1. hcp Co (space group P63/mmc), +1% biaxial strain in the (0001) plane: MACE-MPA-0 (machine-learned potential) atomic volume 11.0 A^3/atom; vs measured: unstrained Co (P63/mmc): volume = 11.08 Å³/atom (diffraction)
2. Ta$_{2}$CN (space group Imm2, orthorhombic), Imm2-ordered, unlike-pair fraction 75%: DFT-r2SCAN atomic volume 11.1 A^3/atom